DFT results

compound; symmetry; case; measured; functional; remark; result
TiAlN2; Pmma; -; -; r2SCAN-L; -; density of states within about 0.4 eV of the Fermi energy 0.429 states/eV per atom
PoSe2; C2/m; -; -; rVV10; without LO-TO splitting; highest optical phonon frequency at Γ 156 1/cm
MoNi8V; P4/m; under uniaxial strain of +1.6% in the [100] direction, other dimensions fixed; -; DFT (PBEsol); -; "density of states within about 0.2 eV of the Fermi energy 1.196 states/eV per atom; E_strained − E_unstrained 2.973 meV atom⁻¹; σ_uniaxial (tensile > 0) 5.340 GPa"
ordered Ga0.8Al0.2As; I-4; biaxial ε_∥ = +0.5%, (001) plane; -; DFT-LDA; -; m_e* 0.05 m_e
ordered Ba0.5Sr0.5In2O4; Pm; at 12 gigapascals; -; r2SCAN meta-GGA; -; "a 6.185 Å; lattice parameter b 4.200 Å; c-axis length 7.722 Å; calculated density 6.857 g/cc; ⟨d_NN⟩ 2.177 Å; shortest O nearest-neighbour distance 2.111 Å"
YbI2; Pnnm; -; -; MACE-MPA-0 (machine-learned potential); -; K_0 18 GPa
ordered HgS0.25Se0.5Te0.25; I-42m; -; -; optB88-vdW; doubtful: it includes the strain energy of another functional's geometry; heat of formation -0.11 eV/atom
Fe4SiTi3; Im-3m; -; -; MACE-MPA-0 (machine-learned potential); -; K_0 203 GPa
CuN2Zr; P3m1; -; -; r2SCAN meta-GGA; -; K_0 193 GPa
NaCl-type mercuric oxide; -; relaxed from I4/mmm; HgO (montroydite (red, orthorhombic), Pnma): formation enthalpy -90.83 kJ/mol (298.15 K); DFT-LDA; -; heat of formation -0.44 eV/atom
Mg2Pd9Sc; R-3m; at 12 gigapascals; -; r2SCAN meta-GGA; -; theoretical E_gap 0.00 eV
GeMgO5Sn; C2/c; -; -; r2SCAN meta-GGA; -; mean bond length between the Mg site and its 5 nearest neighbours 2.190 Å
AgRu; P4/mmm; -; -; WC; -; "density of states within about 0.2 eV of the Fermi energy 1.396 states/eV per atom; ⟨v_F⟩ 3.672 10⁵ m/s"
BeCaO2; I-42d; -; -; DFT (PBEsol); -; "shear modulus (VRH average) 51.99 GPa; VRH-averaged elastic modulus E 137.9 GPa; elastic stiffness c11 305.7 GPa; elastic stiffness c12 97.20 GPa; elastic stiffness c13 99.74 GPa"
IrRhSi2; P2_1/m; -; -; OFR2; -; theoretical E_gap 0.00 eV
zinc blende iron mononitride; F-43m; -; -; SevenNet-0 (machine-learned potential); -; "shear modulus (VRH average) 26.82 GPa; VRH-averaged elastic modulus E 77.65 GPa; elastic stiffness c11 277.1 GPa; elastic stiffness c12 232.8 GPa; elastic stiffness c44 30.49 GPa; isotropic Poisson ratio (VRH) 0.448"
AlGaS4Zn; I-4; biaxial ε_∥ = -2.4%, (001) plane; -; r2SCAN meta-GGA; -; average volume per atom 20.3 Å³ per atom
CV2; Pbcn; -; volume 10.99 Å³/atom (diffraction); r2SCAN meta-GGA; -; average volume per atom 10.8 Å³ per atom
ordered Zr0.5Hf0.5SeTe; P2/m; uniaxial [100] strain of -1.5%; -; HSE06 hybrid DFT; doubtful: so small a gap may close between the k-points; theoretical E_gap 0.03 eV
CsKSb3; Fmmm; -; -; PET-MAD-S 1.6 (machine-learned potential); -; heat of formation -0.51 eV/atom
HfMnRhFe; P4222; -; -; SevenNet-l3i5 (machine-learned potential); -; heat of formation -0.32 eV/atom
Sr4Hf3O10; I4/mmm; at 10 GPa; -; HSE06 hybrid DFT; -; theoretical E_gap 5.32 eV
Al5Cu2NiRh2; Cm; -; -; vdW-DF; -; density of states within about 0.2 eV of the Fermi energy 0.401 states/eV per atom
CoI3; C2/m; -1.6% uniaxial strain along [010]; -; HSE06 hybrid DFT; -; theoretical lowest direct bandgap 1.597 eV
Ba2O3Zn; Immm; uniaxial [100] strain of -1%; unstrained Ba2O3Zn (C2/c): volume 17.36 Å³/atom (diffraction); PET-OMat-S (machine-learned potential); -; average volume per atom 18.2 Å³ per atom
EuZnSbF; P4/nmm; +0.75% shear strain between [001] and [100]; -; DFT (PBEsol); -; "density of states within about 0.2 eV of the Fermi energy 2.169 states/eV per atom; DOS spin polarization near E_F 98.71 %; largest on-site spin moment 6.614 μB; E_strained − E_unstrained 0.064 meV atom⁻¹; τ 0.147 GPa"
TaWIrNi5; Amm2; -; -; r2SCAN+rVV10; -; average volume per atom 12.2 Å³ per atom
PtSe6Sn2; P-3m1; in the Sn2PtS6 lattice; -; r2SCAN+rVV10; -; K_0 79 GPa
ordered In0.75Ga0.25Te0.25Se0.75; R3m; uniaxial [11-20] strain of -0.8%; -; rev-vdW-DF2; doubtful: the gap is so narrow that the bands may be crossed or inverted; theoretical lowest direct bandgap 0.075 eV
Ba2ZnMoO6; Fm-3m; -; -; optB88-vdW+SOC; -; theoretical E_gap 2.24 eV
O2Sc3Sn; P6_3/mmc; -; -; r2SCAN+D3(BJ); -; density of states within about 0.4 eV of the Fermi energy 0.452 states/eV per atom
Ag4Sn3Se8; R-3m; -1.6% biaxial strain in the (11-20) plane; -; DFT (PBEsol); -; average volume per atom 23.9 Å³ per atom